DFT-r2SCAN gives antimony telluride (Fdd2) a volume of 35.4 Å³ per atom. As measured, Sb2Te3 (R-3m) has a volume of 31.24 Å³/atom (diffraction).

DFT-PBEsol predicts that BaSn$_{2}$ (Pnma) has a volume of 34.2 Å³ per atom. When BaSn2 (P-3m1) is measured, the volume is 34.65 Å³/atom (293 K, diffraction).

DFT (LDA) gives ZnCd$_{4}$S$_{2}$Se$_{3}$ (R3m) a volume of 25.0 Å³ per atom.

DFT-PBEsol predicts that L12 Fe$_{3}$Ga has a volume of 11.6 Å³ per atom. In experiments on it, the volume is 12.67 Å³/atom (diffraction).

r²SCAN+rVV10 gives W2S (P4/nmm) a volume of 16.3 Å³ per atom.

DFT-PBEsol gives Si4GeC3 (Cm) a volume of 12.7 Å³ per atom.

PET-OMAD-S (machine-learned potential) predicts that Au$_{3}$Cu (I4/mmm) (biaxial ε$_{∥}$ = -1.2%, (100) plane) has a volume of 15.6 Å³ per atom. In experiments on unstrained Au3Cu (Pm-3m), the volume is 15.76 Å³/atom (diffraction).

PET-OMAD-S (machine-learned potential) gives SrCaO2 (P4/mmm) (at 4 GPa) a volume of 14.7 Å³ per atom.

DFT-PBEsol gives Ag$_{3}$Cd$_{2}$BiO$_{6}$ (C2/m) (biaxial ε$_{∥}$ = -2%, (010) plane) a volume of 15.3 Å³ per atom.

DFT-PBEsol predicts that ordered AlP$_{0.5}$Sb$_{0.5}$ (Cm) has a volume of 24.4 Å³ per atom.

PET-MAD-S 1.6+D3(BJ) (machine-learned potential) gives Ba4Ge3O10 (I4/mmm) a volume of 13.0 Å³ per atom.

PET-OMAD-S (machine-learned potential) gives CdZn2Se3 (P3m1) a volume of 24.2 Å³ per atom.

PET-OMat-S (machine-learned potential) predicts that ZnAlSbTe (R3m) (-2% uniaxial strain parallel to [1$\bar{1}$00]) has a volume of 29.6 Å³ per atom.

DFT-HSE06 gives In$_{6}$GaP$_{4}$As$_{3}$ (R3m) a volume of 26.1 Å³ per atom.

DFT-PBEsol gives ordered Si$_{0.5}$Sn$_{0.5}$O$_{2}$ (P2$_{1}$/c) a volume of 9.8 Å³ per atom.

PET-MAD-S 1.6 (machine-learned potential) gives Ti$_{2}$BiAs$_{3}$ (Fmm2) a volume of 19.0 Å³ per atom.

DFT-PBEsol gives MgCuAs (P6$_{3}$/mmc) a volume of 16.8 Å³ per atom. Experiment gives MgCuAs (P4/nmm) a volume of 16.31 Å³/atom (diffraction).

PET-MAD-S 1.6 (machine-learned potential) gives CsMgBeI$_{5}$ (P1) a volume of 41.8 Å³ per atom.

MS0 gives Be$_{4}$IrIn (F$\bar{4}$3m) a volume of 10.5 Å³ per atom.

r²SCAN+rVV10 predicts that TiMo3Se2Te6 (P3m1) (-2% uniaxial strain along [1-100]) has a volume of 24.6 Å³ per atom.

DFT-PBEsol predicts that RbLiZnTe$_{2}$ (P3m1) has a volume of 29.9 Å³ per atom.

r²SCAN+D3(BJ) predicts that Sn$_{3}$ZnO$_{4}$ (Amm2) (biaxial ε$_{∥}$ = -1%, (001) plane) has a volume of 16.9 Å³ per atom.

DFT (LDA) gives BaLaO2Cl (P4mm) a volume of 24.1 Å³ per atom.

HSE12 gives Cu2ZrBi2 (P-3m1) a volume of 23.9 Å³ per atom.